Calculated properties

In experiments on PtSe2 (P-3m1), the volume is 20.18 Å³/atom (diffraction). According to PBE+D3(BJ), PtSe$_2$ [C2/m] has a volume per atom of 20 Å^3/atom. According to PBE+D3(BJ), HfSSe [C2/m] has a volume per atom of 23 Å^3/atom. According to PBE, hexagonal GeSb$_2$Te$_4$ has a volume per atom of 30 Å^3/atom. According to LDA, ordered In$_{0.5}$Al$_{0.5}$P$_{0.5}$Sb$_{0.5}$ [P3m1] has a volume per atom of 26 Å^3/atom. According to PBE, InZn$_2$LaAs [P4/nmm] has a volume per atom of 22 Å^3/atom. As measured, NbC (Fm-3m) has a volume of 11.16 Å³/atom (diffraction). According to LAK, rock-salt NbC [Fm$\bar{3}$m] has a volume per atom of 11 Å^3/atom. According to PBEsol, LaLi$_5$Si$_4$ [P4/m] has a volume per atom of 17 Å^3/atom. Measurements on NbPO5 (P4/n) find a volume of 11.97 Å³/atom (diffraction). According to MACE-MPA-0 (machine-learned potential), high-temperature tetragonal NbPO$_5$ has a volume per atom of 13 Å^3/atom. At the PBEsol level, ordered Sc$_{0.4}$In$_{0.4}$Al$_{0.2}$N [C2/m] shows a volume per atom of 11 Å^3/atom. At the MACE-MPA-0+D3(BJ) (machine-learned potential) level, ordered Sc$_{0.25}$In$_{0.25}$Al$_{0.5}$N [Pm] shows a volume per atom of 12 Å^3/atom. At the PBEsol level, SnC [P3m1] shows a volume per atom of 16 Å^3/atom. According to LDA, BiSbSeTe2 [C2/m] has a volume per atom of 31 Å^3/atom. At the PBE level, IrRu [P4/mmm] shows a volume per atom of 14 Å^3/atom. At the PBE level, SrCa [Pm-3m] shows a volume per atom of 46 Å^3/atom. According to PET-OMat-S (machine-learned potential), Mo$_3$NbTa$_4$C$_6$ [Pm] has a volume per atom of 12 Å^3/atom. According to vdW-DF-cx, ordered Ta$_{0.25}$Nb$_{0.75}$NO [Cm] has a volume per atom of 14 Å^3/atom. At the PBEsol level, ScInGa2N4 [Pm] shows a volume per atom of 13 Å^3/atom. According to RPBE, ordered Sn$_{0.25}$Si$_{0.75}$O$_2$ [C2] has a volume per atom of 16 Å^3/atom. According to SevenNet-0 (machine-learned potential), Ag$_5$PS$_4$ [Cmc2$_1$] has a volume per atom of 23 Å^3/atom. At the PBEsol level, BiK$_2$SbTe$_4$ [C2/m] shows a volume per atom of 35 Å^3/atom. At the vdW-DF level, Ag$_2$Li$_3$F$_5$ [Immm] shows a volume per atom of 13 Å^3/atom. According to PBEsol, PbGe$_9$ [Cm] has a volume per atom of 25 Å^3/atom. According to PET-OMat-S+D3(BJ) (machine-learned potential), YLaCl$_6$ [P$\bar{6}$] has a volume per atom of 25 Å^3/atom. In the lab, MgSiO3 (Pbca) shows a volume of 10.43 Å³/atom (diffraction). According to PBEsol, MgSiO$_3$ [C2/m] has a volume per atom of 10 Å^3/atom. At the PBE+D3(BJ) level, BiSbS3 [Cm] shows a volume per atom of 24 Å^3/atom. According to PBE, HfTiO4 [Pmn21] has a volume per atom of 19 Å^3/atom. According to SevenNet-0 (machine-learned potential), InTiO$_3$ [R3c] has a volume per atom of 12 Å^3/atom. Experimentally, WCaO4 (I41/a) has a volume of 13.03 Å³/atom (diffraction). At the PBE level, scheelite WCaO$_4$ shows a volume per atom of 14 Å^3/atom. According to r²SCAN, ordered Sc$_{0.25}$In$_{0.75}$N [Pm$\bar{3}$m] has a volume per atom of 12 Å^3/atom. According to PBEsol, TiHfPbCaO$_6$ [Pm] has a volume per atom of 13 Å^3/atom. According to PET-OMat-S+D3(BJ) (machine-learned potential), WTeS [C2/m] has a volume per atom of 21 Å^3/atom. According to PBEsol, ordered Zr$_{0.5}$Ti$_{0.5}$S [P4mm] has a volume per atom of 16 Å^3/atom.